[r²SCAN] Mg4In7Sn [P-1] (remark: metallic, and in good metals electrons carry most of the heat): ratio of bulk modulus to shear modulus = 3.95, longitudinal speed of sound = 3.23 km s⁻¹, transverse wave speed cT = 1.41 km s⁻¹, vm = 1.59 km s⁻¹, Debye temp. = 164 K, minimum lattice thermal conductivity = 0.40 W m-1 K-1
[r²SCAN] Y8CuSe4S3 [R-3m] (remark: metallic, and in good metals electrons carry most of the heat): ratio of bulk modulus to shear modulus = 1.84, longitudinal speed of sound = 5.08 km s⁻¹, transverse wave speed cT = 2.85 km s⁻¹, vm = 3.18 km s⁻¹, Debye temp. = 333 K, minimum lattice thermal conductivity = 0.74 W m-1 K-1
[r²SCAN] calcium iridium nitride Ca3IrN3 [P63/m]: ratio of bulk modulus to shear modulus = 2.15, longitudinal speed of sound = 5.39 km s⁻¹, transverse wave speed cT = 2.89 km s⁻¹, vm = 3.23 km s⁻¹, Debye temp. = 379 K, minimum lattice thermal conductivity = 0.97 W m-1 K-1
[r²SCAN+rVV10] Sr3TaAs3O [Pnma]: ratio of bulk modulus to shear modulus = 2.08, longitudinal speed of sound = 3.97 km s⁻¹, transverse wave speed cT = 2.15 km s⁻¹, vm = 2.40 km s⁻¹, Debye temp. = 236 K, minimum lattice thermal conductivity = 0.50 W m-1 K-1
[r²SCAN+U+rVV10] FeSeCl7 [P1]: ratio of bulk modulus to shear modulus = 1.69, longitudinal speed of sound = 2.92 km s⁻¹, transverse wave speed cT = 1.68 km s⁻¹, vm = 1.87 km s⁻¹, Debye temp. = 186 K, minimum lattice thermal conductivity = 0.39 W m-1 K-1
[r²SCAN+U] SrNi(PO4)2 [C2/m]: ratio of bulk modulus to shear modulus = 1.50, longitudinal speed of sound = 6.40 km s⁻¹, transverse wave speed cT = 3.81 km s⁻¹, vm = 4.22 km s⁻¹, Debye temp. = 550 K, minimum lattice thermal conductivity = 1.5 W m-1 K-1
[r²SCAN] intermetallic MgTiZn2 [P4/mmm] (remark: metallic, and in good metals electrons carry most of the heat): ratio of bulk modulus to shear modulus = 1.71, longitudinal speed of sound = 5.46 km s⁻¹, transverse wave speed cT = 3.13 km s⁻¹, vm = 3.48 km s⁻¹, Debye temp. = 411 K, minimum lattice thermal conductivity = 1.0 W m-1 K-1
[r²SCAN] Y2Cu3Ga6 [P-62m] (remark: metallic, and in good metals electrons carry most of the heat): ratio of bulk modulus to shear modulus = 2.67, longitudinal speed of sound = 4.57 km s⁻¹, transverse wave speed cT = 2.28 km s⁻¹, vm = 2.56 km s⁻¹, Debye temp. = 293 K, minimum lattice thermal conductivity = 0.75 W m-1 K-1
[r²SCAN] La2RhAl [Amm2] (remark: metallic, and in good metals electrons carry most of the heat): ratio of bulk modulus to shear modulus = 3.60, longitudinal speed of sound = 3.43 km s⁻¹, transverse wave speed cT = 1.55 km s⁻¹, vm = 1.74 km s⁻¹, Debye temp. = 175 K, minimum lattice thermal conductivity = 0.41 W m-1 K-1
[r²SCAN+rVV10] kaolinite (Al2Si2O9H4): ratio of bulk modulus to shear modulus = 2.40, longitudinal speed of sound = 6.37 km s⁻¹, transverse wave speed cT = 3.29 km s⁻¹, vm = 3.69 km s⁻¹, Debye temp. = 518 K, minimum lattice thermal conductivity = 1.6 W m-1 K-1; vs measured: longitudinal speed of sound 5.51 km/s (kaolinite), transverse speed of sound 2.84 km/s (kaolinite), Debye temperature 500 K (powder, calorimetric, adiabatic calorimetry)
[r²SCAN] Sr2IrTaO6 [Fm-3m]: ratio of bulk modulus to shear modulus = 2.32, longitudinal speed of sound = 6.08 km s⁻¹, transverse wave speed cT = 3.18 km s⁻¹, vm = 3.56 km s⁻¹, Debye temp. = 454 K, minimum lattice thermal conductivity = 1.3 W m-1 K-1
[r²SCAN+rVV10] barium copper scandium selenide BaCuScSe3 [P21/m]: ratio of bulk modulus to shear modulus = 1.73, longitudinal speed of sound = 4.19 km s⁻¹, transverse wave speed cT = 2.39 km s⁻¹, vm = 2.66 km s⁻¹, Debye temp. = 272 K, minimum lattice thermal conductivity = 0.59 W m-1 K-1
[r²SCAN] intermetallic LaRuPtGa2 [P4/nmm] (remark: metallic, and in good metals electrons carry most of the heat): ratio of bulk modulus to shear modulus = 4.27, longitudinal speed of sound = 4.02 km s⁻¹, transverse wave speed cT = 1.70 km s⁻¹, vm = 1.92 km s⁻¹, Debye temp. = 213 K, minimum lattice thermal conductivity = 0.57 W m-1 K-1
[r²SCAN] intermetallic Sr4Ag3Au [Pmm2] (remark: metallic, and in good metals electrons carry most of the heat): ratio of bulk modulus to shear modulus = 2.09, longitudinal speed of sound = 3.04 km s⁻¹, transverse wave speed cT = 1.64 km s⁻¹, vm = 1.83 km s⁻¹, Debye temp. = 174 K, minimum lattice thermal conductivity = 0.36 W m-1 K-1
[r²SCAN+U] Mn2O4B [P21/c]: ratio of bulk modulus to shear modulus = 2.54, longitudinal speed of sound = 7.06 km s⁻¹, transverse wave speed cT = 3.59 km s⁻¹, vm = 4.02 km s⁻¹, Debye temp. = 550 K, minimum lattice thermal conductivity = 1.7 W m-1 K-1
[r²SCAN] 6H-perovskite Ir2BiBa3O9: ratio of bulk modulus to shear modulus = 2.73, longitudinal speed of sound = 4.66 km s⁻¹, transverse wave speed cT = 2.31 km s⁻¹, vm = 2.59 km s⁻¹, Debye temp. = 312 K, minimum lattice thermal conductivity = 0.85 W m-1 K-1
[r²SCAN] Cs3In3(PO4)4 [C2/c]: ratio of bulk modulus to shear modulus = 2.07, longitudinal speed of sound = 4.64 km s⁻¹, transverse wave speed cT = 2.52 km s⁻¹, vm = 2.81 km s⁻¹, Debye temp. = 332 K, minimum lattice thermal conductivity = 0.85 W m-1 K-1
[r²SCAN] Hf4SiN3 [P63/mmc] (remark: metallic, and in good metals electrons carry most of the heat): ratio of bulk modulus to shear modulus = 1.85, longitudinal speed of sound = 5.59 km s⁻¹, transverse wave speed cT = 3.13 km s⁻¹, vm = 3.49 km s⁻¹, Debye temp. = 440 K, minimum lattice thermal conductivity = 1.2 W m-1 K-1
[r²SCAN] intermetallic Zr8Cu3Zn [P4/mmm] (remark: metallic, and in good metals electrons carry most of the heat): ratio of bulk modulus to shear modulus = 2.45, longitudinal speed of sound = 4.96 km s⁻¹, transverse wave speed cT = 2.55 km s⁻¹, vm = 2.86 km s⁻¹, Debye temp. = 315 K, minimum lattice thermal conductivity = 0.77 W m-1 K-1
[r²SCAN] intermetallic Y4Ag3In2 [C2/m] (remark: metallic, and in good metals electrons carry most of the heat): ratio of bulk modulus to shear modulus = 2.63, longitudinal speed of sound = 3.75 km s⁻¹, transverse wave speed cT = 1.89 km s⁻¹, vm = 2.11 km s⁻¹, Debye temp. = 217 K, minimum lattice thermal conductivity = 0.50 W m-1 K-1
[r²SCAN] intermetallic FeRh2Cu [Fm-3m] (remark: metallic, and in good metals electrons carry most of the heat): ratio of bulk modulus to shear modulus = 2.85, longitudinal speed of sound = 5.47 km s⁻¹, transverse wave speed cT = 2.67 km s⁻¹, vm = 3.00 km s⁻¹, Debye temp. = 380 K, minimum lattice thermal conductivity = 1.1 W m-1 K-1
[r²SCAN] SrWN3 [C2/m]: ratio of bulk modulus to shear modulus = 2.02, longitudinal speed of sound = 5.00 km s⁻¹, transverse wave speed cT = 2.73 km s⁻¹, vm = 3.04 km s⁻¹, Debye temp. = 366 K, minimum lattice thermal conductivity = 0.95 W m-1 K-1
[r²SCAN+rVV10] manganese titanium selenide Mn2TiSe3 [Pm]: ratio of bulk modulus to shear modulus = 1.96, longitudinal speed of sound = 3.64 km s⁻¹, transverse wave speed cT = 2.01 km s⁻¹, vm = 2.23 km s⁻¹, Debye temp. = 244 K, minimum lattice thermal conductivity = 0.57 W m-1 K-1
[r²SCAN] O3-NaScO2 [R-3m]: ratio of bulk modulus to shear modulus = 1.44, longitudinal speed of sound = 7.87 km s⁻¹, transverse wave speed cT = 4.73 km s⁻¹, vm = 5.23 km s⁻¹, Debye temp. = 687 K, minimum lattice thermal conductivity = 1.9 W m-1 K-1